tetragonal Cs3FeO4 (I4/mmm) / LDA / highest spin moment of any atom: 2.462 μ_B
tetragonal AgAuBi2Sr2 (P-4m2), uniaxial strain ε = -1% along [100] / PBEsol / electronic density of states near the Fermi level (within about 0.2 eV): 0.092 states/eV per atom / strain energy E_s: 0.499 meV atom⁻¹ / σ (uniaxial, tension positive): -0.543 GPa
tetragonal Al4As4InSb (I-4m2), biaxially strained by +1.6% in the (001) plane / HSE06 / cell volume per atom: 25.5 Å³ per atom
tetragonal Ba2In7Sn (P-4m2), uniaxial strain ε = -1.5% along [110] / v2-sregTM (remark: doubtful) / electronic density of states near the Fermi level (within about 0.2 eV): 0.287 states/eV per atom
monoclinic AsNb3P3Ta (Cm), biaxially strained by -3% in the (001) plane / TPSS / calculated bandgap energy: 0.00 eV
monoclinic AlGa3InSb5 (Cm), [1-100] axis strained by +3%, remaining dimensions unchanged / PBEsol / strain energy E_s: 6.789 meV atom⁻¹ / σ (uniaxial, tension positive): 2.406 GPa
Y3ZnN (P4/mmm) / r2SCAN / formation energy from the elements: -0.86 eV atom⁻¹
Fe4Mn3Ni (Pmmm) / PET-OMat-S (machine-learned potential) / K_0: 162 GPa
hexagonal Re3Se2Te4 (P-6m2) / rVV10 / electronic density of states near the Fermi level (within about 0.2 eV): 0.831 states/eV per atom / spin polarisation in the vicinity of the Fermi level: 29.50 % / highest spin moment of any atom: 0.711 μ_B
monoclinic CoSnTe (P2_1/c), at the lattice parameters of RhSnTe / sX-LDA (remark: doubtful: the gap is so narrow that the bands may be crossed or inverted) / calculated E_g^dir: 0.102 eV
monoclinic NbSn2Te4 (C2/m), at the lattice parameters of Ti2NbTe4 / r2SCAN / electronic density of states near the Fermi level (within about 0.2 eV): 0.583 states/eV per atom
trigonal Hf2Se4Te2Zr (P-3m1), biaxially strained by +1% in the (0001) plane / SCAN+rVV10 / cell volume per atom: 27.4 Å³ per atom
CdIn2O4 (P-42m) / WC / cell volume per atom: 17.3 Å³ per atom; vs experiment: CdIn2O4 (Fd-3m): volume = 13.75 Å³/atom (diffraction)
tetragonal Pd8Pt4TiZr3 (I4/mmm) / PBEsol / formation energy from the elements: -0.89 eV atom⁻¹
tetragonal Li2MoTe4 (I-42m), at a pressure of 4 GPa / r²SCAN+rVV10 / lattice parameter a: 6.040 Å / c lattice constant: 10.41 Å / ρ_calc: 5.426 g/cc / mean NN distance: 2.559 Å / minimum distance from Mo to its nearest neighbors: 2.530 Å / d_max from Mo to its first coordination shell: 2.530 Å
monoclinic AgAsCaS4 (C2) / LDA (remark: doubtful: it includes the strain energy of another functional's geometry) / energy measured from that of the I-4 ordering with an unlike-pair fraction of 100%: -38.33 meV atom⁻¹
cubic AlNbO6Pb2 (Fm-3m) / optB88-vdW (remark: without LO-TO splitting) / maximum zone-center phonon frequency (no LO-TO splitting): 786 cm-1
orthorhombic Ag2CdS2Se2Sn (Aem2) / PBEsol / energy relative to the Fmm2 ordering: 69.67 meV atom⁻¹
monoclinic AsAuSe (P2_1/m), at a pressure of 6 GPa / HSE06 / calculated bandgap energy: 0.00 eV
monoclinic Ge4IrPt2 (C2/m) / PBEsol / electronic density of states near the Fermi level (within about 0.2 eV): 0.257 states/eV per atom
triclinic CsO5RbSb2 (P1), at the lattice parameters of CsRbBi2O5 / MS-PBEl (remark: doubtful) / reciprocal of the direction-averaged inverse hole effective mass: 3.385 m_0
tetragonal Bi2NiRuTi2 (I-42d) / PBEsol+DMFT / largest persistent d-electron local moment in the paramagnet: 0.025 μ_B / highest instantaneous on-site magnetic moment of the d electrons: 1.614 μ_B
rhombohedral Fe2Ni2Pt3 (R3m) / PBEsol / net magnetic moment μ: 1.10 Bohr magnetons per atom
Y2FeC (Immm), -0.5% biaxial strain in the (001) plane / PBEsol / lattice parameter a: 3.481 Å / b: 3.614 Å / c lattice constant: 12.71 Å / ρ_calc: 5.103 g/cc / mean NN distance: 2.104 Å / minimum distance from Fe to its nearest neighbors: 1.807 Å